Computed values

Within PET-OMAD-S (machine-learned potential), HfScRu [Pmma] (2 + 2 superlattice) is found to have an average volume per atom of 18.4 Å3/atom.
When PtO2 (P-3m1) is measured, the band gap is 1.8 eV (nanostructure, quoted from Jin et al.). α-PtO2 [P-3m1] was studied in HISS+SOC, where its calculated band gap equals 3.94 eV.
Within PBEsol, Pd3Cu2Sb [No. 65] is found to have an electronic DOS in a window of about ±0.4 eV centered on the Fermi energy of 0.367 states/eV per atom, a G_VRH of 53.62 GPa, a polycrystalline Young's modulus (Hill) of 145.4 GPa, a max. Γ phonon freq. (computed cell) of 203.0 1/cm, a νH of 0.356 and a polycrystalline P-wave velocity of 4.709 km/s.
MoFe3Co [No. 8] was studied in r2SCAN (remark: doubtful), where its electronic DOS in a window of about ±0.4 eV centered on the Fermi energy equals 0.573 states/eV per atom, its spin polarization near the Fermi level equals -9.35 % and its maximum spin magnetic moment on a single atom equals 2.728 μB.
Within PBEsol, CoRhPt4 [No. 65] ((1,1) superlattice) is found to have a net spin moment of 0.56 μB per atom.
Within PET-OMat-S (machine-learned potential), Ti4MnCr [No. 65] ((1,1) superlattice) is found to have a bulk modulus of 126 GPa.
V4Cr [No. 166] was studied in r2SCAN, where its average volume per atom equals 12.8 Å3/atom.
Within LDA, WMoAsPBr2 [No. 156] ((2,2) superlattice) is found to have a calculated band gap of 0.00 eV.
HgCu2SbSe2S2 [Fmm2] (1 + 1 superlattice) was studied in MS2 (remark: doubtful: the average over energy may be far from the value at the Fermi level itself, and can even change the other way), where its electronic DOS in a window of about ±0.4 eV centered on the Fermi energy equals 0.314 states/eV per atom.
Within SOGGA, PtRhCo8 [No. 11] ((2,2) superlattice) (remark: doubtful: it includes the strain energy of another functional's geometry) is found to have a ΔEf of 0.02 eV per atom.
A sheet of GaSe (two layers, turned 180°, Se over a deeper Se) was studied in rev-vdW-DF2, where its calculated minimum vertical band gap equals 1.282 eV.
Within HSE06+D3, a free-standing 2D crystal of Sb2S2Te (180°-twisted bilayer, S-on-S stacking) is found to have a calculated band gap of 1.42 eV.
Within PBEsol, Cu3Ni3Li2 [R-3m] (1 + 1 superlattice) is found to have a calculated band gap of 0.00 eV.
In experiments on AlAs (phase not stated), the density is 3760 kg/m³ (4 K). Within r2SCAN, NiAs-type AlAs [No. 194] is found to have a theoretical density of 4.681 g/cc, an average nearest-neighbor distance ⟨dNN⟩ of 2.625 Å, a unit-cell edge length a of 3.754 Å, a lattice parameter c of 5.923 Å and an average nearest-neighbor distance around As (CN = 6) of 2.625 Å.
Within BEEF-vdW, Li2Au2Ni [No. 59] ((2,2) superlattice) is found to have a spin polarization near the Fermi level of -21.33 %.
Zr3Pt2Ni [No. 11] was studied in r2SCAN, where its theoretical density equals 10.91 g/cc, its average nearest-neighbor distance ⟨dNN⟩ equals 2.737 Å, its unit-cell edge length a equals 5.399 Å, its unit cell dimension b equals 4.251 Å, its lattice parameter c equals 9.649 Å and its angle β between the conventional lattice vectors a and c equals 96.54 degrees.
Within PBEsol, W2BC2 [No. 44] is found to have a ΔEf of 0.39 eV per atom.
SrNiCu2 [No. 160] was studied in vdW-DF, where its electronic DOS in a window of about ±0.4 eV centered on the Fermi energy equals 0.517 states/eV per atom.
MnVFeSi [No. 216] ((1,1) superlattice) was studied in SevenNet-0 (machine-learned potential) (remark: not the ground state), where its νH equals 0.432.
RuSi2 [No. 123] was studied in r2SCAN, where its theoretical density equals 6.088 g/cc, its average nearest-neighbor distance ⟨dNN⟩ equals 2.377 Å, its unit-cell edge length a equals 2.863 Å, its lattice parameter c equals 5.233 Å and its average nearest-neighbor distance around Ru (CN = 8) equals 2.495 Å.
Within DD-RSH-CAM, SnSiO4 [No. 88] is found to have a median energy of optical excitations of 13.76 eV.
Within SevenNet-l3i5 (machine-learned potential), PtAlIn [No. 123] ((2,2) superlattice) is found to have a bulk modulus of 107 GPa.
MoCo4Pt [F-43m] was studied in r2SCAN (remark: doubtful), where its electronic DOS in a window of about ±0.4 eV centered on the Fermi energy equals 1.073 states/eV per atom, its spin polarization near the Fermi level equals -48.93 % and its maximum spin magnetic moment on a single atom equals 1.887 μB.
Ti2Cu5Ni5 [No. 47] ((1,1) superlattice) was studied in r2SCAN, where its theoretical density equals 8.429 g/cc, its average nearest-neighbor distance ⟨dNN⟩ equals 2.500 Å, its unit-cell edge length a equals 3.527 Å, its unit cell dimension b equals 3.644 Å, its lattice parameter c equals 10.84 Å and its average nearest-neighbor distance around Ni (CN = 12) equals 2.540 Å.
Rh5Sn [No. 65] was studied in PBEsol, where its average volume per atom equals 14.4 Å3/atom.
Within PBEsol, cubic SrTiO3 [Pm-3m] is found to have a median energy of optical excitations of 5.886 eV.
In experiments on CuAlBr4 (P-42c), the volume is 29.04 Å³/atom (293 K, diffraction). CuAlBr4 [I-4] was studied in r2SCAN, where its average volume per atom equals 29.5 Å3/atom.
NiAuAg2 [No. 160] was studied in EAM (force field), where its average volume per atom equals 15.8 Å3/atom.
TiNbAl2 [No. 123] ((3,3) superlattice) was studied in HSE06, where its ΔEf equals -0.42 eV per atom.
Experiment gives GaP (F-43m) a volume of 20.24 Å³/atom (diffraction). hexagonal GaP was studied in GFN1-xTB (tight binding), where its average volume per atom equals 22.5 Å3/atom.
Experiment gives AlSb (zincblende, F-43m) a bulk modulus of 57 GPa (EDXD). AlSb [P63/mmc] was studied in r2SCAN, where its bulk modulus equals 67 GPa.
Measurements on NbSe2 (P63/mmc) find a bulk modulus of 41 GPa. Within HSE06+D3(BJ), 3R-NbSe2 [No. 160] is found to have a bulk modulus of 60 GPa.